Q: What does LDA give for a neutral cadmium-site vacancy (V_Cd) (site 1 of 6) in ordered CdSe0.5Te0.5 (space group Pmm2, no. 25) (24-atom host supercell)?
A: The calculated widest gap in the density of states around EF is 0.562 eV and the calculated occupied-unoccupied gap is 0.000 eV.

Task: estimate the PBEsol result for CoNiCu2 (space group P3m1, no. 156) (remark: without LO-TO splitting).
Answer: ω_max(Γ) 294 1/cm

Task: estimate the rVV10 result for Sn3ZnO4 (space group Pm, no. 6).
Answer: hole eff. mass (directional harmonic avg.) 0.631 m0, isotropic shear modulus μ (Hill approximation) 14.03 GPa, Hill-averaged Young's modulus 35.82 GPa and Poisson's ratio (Hill) 0.277

Q: What does vdW-DF3-opt2 give for Cs4HgP2 (space group R-3m)?
A: The calculated minimum direct band gap is 0.798 eV.

Task: estimate the r2SCAN result for a (001)-oriented Mg8Rh2Au surface (space group C2/m, no. 12) (18.5 Å thick film).
Answer: WF 3.60 eV

Task: estimate the LAK result for Na3LiB4C4 (space group P-6m2, no. 187).
Answer: heat of formation -0.21 eV/atom

Q: What does LDA give for a neutral copper-site vacancy (V_Cu) in Cu3Al (space group P63/mmc, no. 194) (24-atom host supercell, Al-rich regime) (remark: doubtful: it includes the strain energy of another functional's geometry)?
A: The energy of formation is 1.18 eV.

Task: estimate the HSE06 result for molybdenum at the antimony position (Mo_Sb) in SnSb2Te4 (space group R-3m, no. 166) (on 1 of 8 sublattice sites).
Answer: calculated widest gap in the density of states around EF 0.514 eV, calculated occupied-unoccupied gap 0.514 eV, net spin magnetisation per cell 3 μ_B and maximum spin magnetic moment on a single atom 2.502 μ_B

Task: estimate the PBEsol result for the (100) surface of Sc4FeRh3 (space group I4/mmm) (8.9 Å film).
Answer: surface energy σ 1.96 J/m²

Task: estimate the PBEsol result for a (100)-oriented Ni6GeTe2 surface (space group I4mm, no. 107) (3.7 Å thick film).
Answer: WF 4.63 eV

Task: estimate the r2SCAN result for a (001)-oriented anticotunnite Li2O surface (5.8 Å thick film).
Answer: surface energy σ 0.63 J/m²

Q: What does SevenNet-l3i5 (machine-learned potential) give for platinum at the cobalt position (Pt_Co) (4-fold site) in Hf2Co12Si7 (space group P-6, no. 174) (on 1 of 24 sublattice sites)?
A: The ΔE_sub is -0.25 eV.

Task: estimate the HISS result for the (100) surface of BeAg2SnS4 (space group I-42m) (5.2 Å film).
Answer: calculated minimum direct band gap 1.877 eV

Task: estimate the SOGGA result for the (110) surface of Zn2SeTe (space group I-42d) (10.4 Å film) (remark: doubtful: it includes the strain energy of another functional's geometry).
Answer: surface energy σ 0.38 J/m²

Q: What does OFR2 give for tungsten at the copper position (W_Cu) in CuBC4N4 (space group P-43m, no. 215) (on 1 of 4 sublattice sites) (remark: doubtful: it includes the strain energy of another functional's geometry)?
A: The ΔE_sub is 3.25 eV.

Q: What does TPSS give for a (010)-oriented SrCO3 surface (space group P21/m, no. 11) (5.1 Å thick film)?
A: The electron affinity is 1.86 eV.

Measurements on AlAs (zincblende, F-43m) find a density of 3.76 g/cm³.
Q: What does HSE06 give for wurtzite AlAs (space group P63mc)?
A: The lattice parameter a is 4.010 Å, the lattice parameter c is 6.588 Å, the mass per unit volume is 3.689 g cm⁻³, the mean nearest-neighbour distance is 2.458 Å and the average distance from Al to its 4 nearest neighbors is 2.461 Å.

Q: What does HSE06 give for a neutral molybdenum self-interstitial (Mo_i) in Mo2Ge3 (space group C2/m, no. 12) (30-atom host supercell)?
A: The density of states within about 0.4 eV of the Fermi energy is 0.344 states/eV per atom.

Q: What does OFR2 give for TiW3O8 (space group P2)?
A: The density of states within about 0.4 eV of the Fermi energy is 0.431 states/eV per atom.

As measured, LuVO4 (I41/amd) has a volume of 12.80 Å³/atom (298 K, diffraction).
Q: What does CHGNet 0.3.0+D3(BJ) (machine-learned potential) give for scheelite-type LuVO4 (space group I41/a)?
A: The atomic volume is 11.4 Å3/atom.

Q: What does PBEsol give for a (100)-oriented TiPd3 surface (space group I4/mmm, no. 139) (3.9 Å thick film)?
A: The density of states within about 0.2 eV of the Fermi energy is 1.032 states/eV per atom.

Q: What does r2SCAN+SOC give for a (110)-oriented Sc3Pd2Zn surface (space group P4/mmm, no. 123) (9.3 Å thick film) (remark: doubtful: it includes the strain energy of another functional's geometry)?
A: The surface energy σ is 1.35 J/m².

Q: What does MACE-MPA-0 (machine-learned potential) give for tin at the arsenic position (Sn_As) (4-fold site) in Sr2MgRh4As3 (space group C222, no. 21) (on 1 of 9 sublattice sites) (remark: doubtful)?
A: The ΔE_sub is 0.22 eV.

Q: What does HSE06+D3 give for a 2D slab of VTeI (space group P21/m, no. 11) (1 ML)?
A: The mean nearest-neighbour distance is 2.699 Å, the height difference Δz between the highest and lowest atoms is 3.543 Å, the lattice parameter a is 3.926 Å and the lattice parameter b is 6.536 Å.

Task: estimate the PET-MAD-S 1.6 (machine-learned potential) result for a neutral In vacancy (site 1 of 2) in Mg12PtIn3 (space group P4/mmm) (32-atom cell, from the pure elements).
Answer: energy of formation 1.49 eV

Task: estimate the rev-vdW-DF2 result for a 2D slab of 2H-VS2 (4-layer stack).
Answer: WF 6.19 eV

Task: estimate the AM05 result for a (10-10)-oriented PtCu4Ga surface (space group P-3m1, no. 164) (7.2 Å thick film).
Answer: density of states within about 0.2 eV of the Fermi energy 0.382 states/eV per atom

Experimentally, LiCl (NaCl structure, Fm-3m) has a band gap of 9.4 eV.
Task: estimate the HSE06 result for LiCl (space group P63/mmc, no. 194).
Answer: calculated widest gap in the density of states around EF 7.827 eV and calculated occupied-unoccupied gap 7.827 eV

Task: estimate the r2SCAN+rVV10 result for a (100)-oriented Ag2HgSI2 surface (space group Cmc21, no. 36) (13.6 Å thick film).
Answer: surface energy σ 0.27 J/m²

Q: What does HSE06 give for iridium at the rhodium position (Ir_Rh) in Hf3Rh2Co (space group P4/mmm, no. 123) (25% Ir-doped)?
A: The density of states within about 0.4 eV of the Fermi energy is 0.482 states/eV per atom, the spin polarization near the Fermi level is 13.81 %, the net spin magnetisation per cell is 4.038 μ_B and the maximum spin magnetic moment on a single atom is 1.836 μ_B.

Task: estimate the HSE06+D3(BJ) result for a 2D slab of Hf4PtS10 (space group C2/m, no. 12) (1 ML) (remark: doubtful: it includes the strain energy of another functional's geometry).
Answer: heat of formation -1.43 eV/atom

Q: What does HSE12 give for a (10-10)-oriented Hf2As surface (space group P-62m, no. 189) (18.7 Å thick film)?
A: The calculated electronic band gap is 0.00 eV.